DFT-PBEsol predicts that a (1 1 0)-oriented surface of monoclinic PdYGe₂ [P2₁/m, no. 11] (8.6 Å thick layer) has an electronic DOS in a window of about ±0.2 eV centered on the Fermi energy of 0.496 states/eV per atom.
SG4 gives Pt_Ag (next to 12 Ag) in rhombohedral Cu₂Ag₃ [R3̄m, no. 166] (1 in every 21 substituted) an electronic DOS in a window of about ±0.4 eV centered on the Fermi energy of 0.284 states/eV per atom.
MACE-MPA-0 (machine-learned potential) predicts that tetragonal Mn₃V₂Ta [P4/mmm, no. 123] has an enthalpy of formation of -0.27 eV/atom.
DFT-HSE06 predicts that a thin film exposing the (101̄0) face of ZnHf₂C (approximately 8 Å thick, indexed in the ordered unit cell, with Pb on the outermost Zn sites) has a calculated bandgap of 0.00 eV.
DFT-r2SCAN predicts that a sheet of VTe4 (remark: doubtful: the moment doesn't fit the electron count, so bands are partly filled on this k-mesh) has a maximum spin magnetic moment on a single atom of 1.864 μB.
r2SCAN+SOC predicts that As substituting for Sb in Y3Cu3Sb4 [I-43d] (1 in 16) (remark: doubtful: it includes the strain energy of another functional's geometry) has a substitution energy E_sub of -0.17 eV.
DFT-r2SCAN predicts that Nᵢ× in tetragonal Ga₁₂TiY₃ [P4/mmm, no. 123] (supercell of 32 atoms) has an electronic DOS in a window of about ±0.4 eV centered on the Fermi energy of 0.385 states/eV per atom.
SevenNet-l3i5 (machine-learned potential) gives Va_O× (next to 1 Ca, 3 O and 3 Rh) in rhombohedral AgRh₃Ca₂O₈ [R3m, no. 160] (56-atom host supercell, chemical potentials taken from the elemental phases) an E_f of 2.81 eV.
r2SCAN+rVV10 gives a neutral Si-on-N antisite (next to 1 Ge) in Sn3GeSi2N8 [R3m] (28-atom cell) (remark: doubtful) a net spin magnetisation per cell of 0.250 μB and a maximum spin magnetic moment on a single atom of 0.033 μB.
DFT-r2SCAN predicts that Hf_Ba (5-fold site) in triclinic Au₃Ba₄ [P1̄, no. 2] (1 in every 20 substituted) has a length of lattice vector a of 4.734 Å, a b lattice parameter of 8.150 Å, a lattice parameter c of 8.860 Å, a mean dopant–neighbour distance over the 5 closest atoms of 2.763 Å and a relative change in volume per atom of -2.785 %.
v2-sregTM predicts that a (1 1 0)-oriented surface of tetragonal Al₃Pt₂Rh [P4/mmm, no. 123] (10.3 Å thick layer) has a workfunction of 4.91 eV.
DFT-HSE06 gives Va_Al× in trigonal Al₃AuY₃Si₂ [P31m, no. 157] (supercell of 54 atoms) an electronic DOS in a window of about ±0.4 eV centered on the Fermi energy of 0.350 states/eV per atom.
DFT-PBEsol gives double perovskite WNiCa₂O₆ a maximum spin magnetic moment on a single atom of 1.556 μB. In experiments on WNiCa2O6 (P21/c), the ordered moment is 1.94 μB (for Ni, at 10 K, by neutron diffraction, on a powder).
PET-OMat-S (machine-learned potential) gives Pd_Mo× in hexagonal MoPdP₂ [P6₃/mmc, no. 194] (32-atom host supercell, chemical potentials taken from the elemental phases) an E_f of 1.68 eV.
optB88-vdW predicts that tetragonal Sc₂Ge [P4/nmm, no. 129] has an electronic DOS in a window of about ±0.4 eV centered on the Fermi energy of 0.909 states/eV per atom.
DFT-PBEsol predicts that Pt_Co (site 2 of 3) in trigonal AlCu₄Co₃ [P3m1, no. 156] (doped with 16.7% platinum) has an electronic DOS in a window of about ±0.4 eV centered on the Fermi energy of 0.723 states/eV per atom, a spin polarization near the Fermi level of -51.56 %, a net spin magnetisation per cell of 8.332 μB and a maximum spin magnetic moment on a single atom of 1.700 μB.
mBEEF gives a (1 1 0)-oriented surface of tetragonal Ir₃Nb₂Mg [P4/mmm, no. 123] (8.3 Å thick layer) (remark: doubtful: it includes the strain energy of another functional's geometry) an E_surf of 2.39 J/m2.
DFT-HSE06 gives monoclinic GaAlS₃ [Cc, no. 9] (remark: doubtful: it includes the strain energy of another functional's geometry) a ΔH_mix relative to Ga₂S₃ (I41md) and Al₂S₃ (I41md) of 1.964 meV per atom.
r2SCAN+SOC gives a (1 0 0)-oriented surface of tetragonal Zn₂Rh₂Ba [I4/mmm, no. 139] (6.7 Å thick layer) an electronic DOS in a window of about ±0.2 eV centered on the Fermi energy of 0.642 states/eV per atom.
DFT (LDA) predicts that the (001) surface of Y2Ta2C3 [C2/m] (5.4 Å film) has an electronic DOS in a window of about ±0.2 eV centered on the Fermi energy of 0.748 states/eV per atom.
DFT-r2SCAN predicts that Mn_Al in tetragonal Al₂Ru [I4/mmm, no. 139] (1 in every 32 substituted) has a net spin magnetisation per cell of 4.003 μB and a maximum spin magnetic moment on a single atom of 3.862 μB.
mBEEF predicts that Li_Cu (site 1 of 2) in orthorhombic Cu₃BaO₄ [Cmmm, no. 65] (doped with 16.7% lithium) has a net spin magnetisation per cell of 2 μB and a maximum spin magnetic moment on a single atom of 0.564 μB.
vdW-DF3-opt1 predicts that a (1 0 1)-oriented surface of tetragonal La₂BaO₂ [I4/mmm, no. 139] (12.2 Å thick layer) has a workfunction of 2.48 eV.
DD-RSH-CAM gives Mn_P in wurtzite-derived Mg₂PN₃ (1 in every 6 substituted) a calculated largest energy gap near the Fermi level of 3.135 eV, a calculated gap between the highest occupied and lowest unoccupied levels of 3.135 eV, a net spin magnetisation per cell of 2 μB and a maximum spin magnetic moment on a single atom of 2.789 μB. Experiment gives undoped Mg2PN3 (Cmc21) a band gap of 5.3 eV (powder, N K-edge X-ray emission and absorption spectroscopy).
vdW-DF3-opt2 gives orthorhombic CoSc₂As [Amm2, no. 38] a cell volume per atom of 17.1 Å3/atom.
DFT (LDA) predicts that a (1 1 0)-oriented surface of orthorhombic Ti₃Ge [Cmcm, no. 63] (10.0 Å thick layer) has an E_surf of 2.37 J/m2.
PET-OMat-S (machine-learned potential) gives a (1 0 1)-oriented surface of tetragonal Zn₂AgY₃ [P4/mmm, no. 123] (10.1 Å thick layer) an E_surf of 1.10 J/m2.
DFT-PBEsol predicts that orthorhombic Cu₂Y₂O₅ [Pnma, no. 62] has a calculated largest energy gap near the Fermi level of 2.243 eV and a calculated gap between the highest occupied and lowest unoccupied levels of 0.062 eV.
DFT-PBEsol predicts that monoclinic WV₉ [P2₁/m, no. 11] has a cell volume per atom of 13.2 Å3/atom.
DFT-HSE06 predicts that a (1 1 0)-oriented surface of tetragonal Al₅Ni₄Rh [P4/mmm, no. 123] (4.1 Å thick layer) has a workfunction of 4.76 eV.
DFT-r2SCAN predicts that orthorhombic Mo₂WTa₂ [Fmm2, no. 42] has a cell volume per atom of 16.5 Å3/atom.
DFT-HSE06 gives a (1 0 1)-oriented surface of tetragonal Co₂IrHf₂ [P4/mbm, no. 127] (9.1 Å thick layer) (remark: doubtful: it includes the strain energy of another functional's geometry) an E_surf of 2.33 J/m2.